InAl2Sb3 (space group P3m1) was studied in DFT (PBEsol), where its cell parameter a equals 4.446 Å, its c equals 10.87 Å, its mass density equals 4.766 g/cc and its mean distance to the closest neighbouring atom equals 2.690 Å.

Within DFT (PBEsol), Ga$_2$Se$_3$ (gallium selenide) (space group R$\bar{3}$c) is found to have a DOS(E$_F$) of 0.018 states/eV per atom.

Within DFT (r2SCAN), Nb$_7$MoN$_8$ (niobium molybdenum nitride) (space group Pmm2) (ε$_{biax}$ = +2.4% in the (010) plane) is found to have a cell parameter a of 3.030 Å, a b of 11.03 Å, a c of 5.241 Å, a mass density of 8.134 g/cc, a mean distance to the closest neighbouring atom of 2.218 Å and a min. N–1NN distance of 2.202 Å.

Within DFT (r2SCAN), intermetallic YZnNi$_4$ (space group Cmmm) is found to have a DOS within ~0.2 eV of E$_F$ of 0.624 states/eV per atom.

Within rSCAN, CsRbGeBr$_3$I$_3$ (space group C2) (remark: doubtful: it includes the strain energy of another functional's geometry) is found to have a formation energy from the elements of -1.19 eV atom⁻¹.

PtNi2GeSi2 (space group Pm) was studied in PET-OMat-S (machine-learned potential), where its B$_0$ equals 155 GPa.

intermetallic Mn$_6$PtNi (space group P4/mmm) was studied in MACE-MPA-0 (machine-learned potential) (remark: without LO-TO splitting), where its maximum zone-center phonon frequency (no LO-TO splitting) equals 244 cm^-1.

Within WC, CsPbClI$_2$ (space group Pmmm) (at p = 4 GPa) is found to have a calculated band gap of 1.48 eV.

ilmenite NaBiO$_3$ ([11$\bar{2}$0]–[1$\bar{1}$00] shear strain: +1.8%) was studied in HSE06@PBE, where its calculated direct band gap equals 2.690 eV.

Within PET-OMat-S (machine-learned potential), YCrO$_3$ (yttrium chromium oxide) (space group R$\bar{3}$c) (ε$_{biax}$ = -1% in the (0001) plane) is found to have a strain energy per atom of 2.089 meV atom⁻¹ and a direction-averaged in-plane stress σ$_{ip}$ (positive for tension) of -3.325 GPa.

intermetallic Ca$_3$Ni$_4$Bi$_8$ (space group Pbam) was studied in DFT (PBE), where its net magnetization equals 0.00 Bohr magnetons per atom.

Within DFT (PBEsol), PtCo$_3$Si$_4$ (platinum cobalt silicide) (space group Amm2) is found to have an atomic volume of 11.7 Å³ per atom.

Within rev-vdW-DF2, YAlN$_2$ (yttrium aluminum nitride) (space group R$\bar{3}$m) is found to have an atomic volume of 11.6 Å³ per atom.

Within MACE-MPA-0+D3(BJ) (machine-learned potential), MgCd$_3$Se$_4$ (magnesium cadmium selenide) (space group Amm2) (uniaxial strain ∥ [100]: -1.5%) is found to have a strain energy per atom of 0.744 meV atom⁻¹ and a uniaxial stress (tension positive) of -0.570 GPa.

Within rev-vdW-DF2, Sn4C3Ge (space group P3m1) (+0.75% uniaxial strain along [0001]) is found to have a cell parameter a of 3.710 Å, a c of 12.79 Å, a mass density of 6.357 g/cc, a mean distance to the closest neighbouring atom of 2.262 Å, a min. Ge–1NN distance of 2.557 Å and a longest Ge–X distance (X = first-shell neighbor) of 2.690 Å.

Within GFN1-xTB (tight binding), Ga$_2$AlAs$_3$ (gallium aluminum arsenide) (space group Imm2) (uniaxial strain ∥ [010]: -0.8%) is found to have an atomic volume of 23.1 Å³ per atom.

Within PET-OMat-S (machine-learned potential), AgCrS2 (space group R3m) (+2% uniaxial strain along [0001]) is found to have a strain energy per atom of 2.428 meV atom⁻¹ and a uniaxial stress (tension positive) of 2.105 GPa.

Within r²SCAN+D3(BJ), NbWS$_4$ (niobium tungsten sulfide) (space group Cm) (uniaxial strain ∥ [010]: -3%) is found to have a longest S–X distance (X = first-shell neighbor) of 2.479 Å and an average transverse strain of 0.522 %.

MgHgS$_2$ (magnesium mercury sulfide) (space group R3m) (ε$_{biax}$ = -1.5% in the (0001) plane) was studied in DFT (r2SCAN) (remark: without LO-TO splitting), where its maximum zone-center phonon frequency (no LO-TO splitting) equals 340 cm^-1.

InGaSSe (space group P$\bar{6}$m2) (ε$_{biax}$ = -0.75% in the (0001) plane) was studied in PET-OMAD-S+D3(BJ) (machine-learned potential), where its atomic volume equals 23.4 Å³ per atom.

Within SCAN, Nb5Al2C3 (space group R-3m) (+2.25% biaxial strain in the (0001) plane) is found to have a DOS within ~0.2 eV of E$_F$ of 0.351 states/eV per atom and a direction-averaged in-plane stress σ$_{ip}$ (positive for tension) of 7.395 GPa.

MoReS3Se (space group P3m1) (+3% biaxial strain in the (0001) plane, other dimensions held) was studied in PBE+D3(BJ), where its DOS within ~0.2 eV of E$_F$ equals 0.589 states/eV per atom, its strain energy per atom equals 18.27 meV atom⁻¹ and its direction-averaged in-plane stress σ$_{ip}$ (positive for tension) equals 5.023 GPa.

Within DFT (PBEsol), MgZn$_5$O$_6$ (magnesium zinc oxide) (space group P3m1) (uniaxial strain ∥ [1$\bar{1}$00]: +3%, transverse dimensions constant) is found to have a calculated band gap of 0.86 eV.

Within MACE-MPA-0 (machine-learned potential), ZnSn$_3$O$_4$ (zinc tin oxide) (space group P4mm) (at p = 3 GPa) is found to have an atomic volume of 17.5 Å³ per atom.

corundum-type Ti$_2$O$_3$ (space group R$\bar{3}$c) (uniaxial strain ∥ [11$\bar{2}$0]: +1%) was studied in PET-OMat-S (machine-learned potential), where its atomic volume equals 10.6 Å³ per atom. In experiments on unstrained Ti2O3 (R-3c), the volume is 10.44 Å³/atom (diffraction).

zinc-blende GaSb (space group F$\bar{4}$3m) (uniaxial strain ∥ [001]: -0.8%) was studied in HSE06@PBE, where its calculated band gap equals 0.94 eV. Measurements on unstrained GaSb (sphalerite, F-43m) find a band gap of 0.72 eV.

Within MACE-MPA-0 (machine-learned potential), PbCaZrSnO$_6$ (space group F$\bar{4}$3m) is found to have an atomic volume of 14.2 Å³ per atom.

Within DFT (PBEsol), Rb$_2$SnGeI$_6$ (space group P4/mmm) is found to have a formation energy from the elements of -1.00 eV atom⁻¹.

Within DFT (PBEsol), Rb (space group Im-3m) (+1% uniaxial strain along [001]) is found to have an atomic volume of 85.1 Å³ per atom. Experimentally, unstrained Rb (Im-3m) has a volume of 88.23 Å³/atom (77 K, diffraction).

Within LAK, D019 Ti$_3$Sn (space group P6$_3$/mmc) (remark: doubtful: it includes the strain energy of another functional's geometry) is found to have a formation energy from the elements of -0.20 eV atom⁻¹.

Within DFT (r2SCAN), orthorhombic NiGe (space group Pnma) (ε$_{biax}$ = -1% in the (010) plane) is found to have a DOS within ~0.2 eV of E$_F$ of 0.291 states/eV per atom.

GeScSbTe4 (space group I-4m2) was studied in hybrid DFT (HSE06), where its calculated band gap equals 0.00 eV.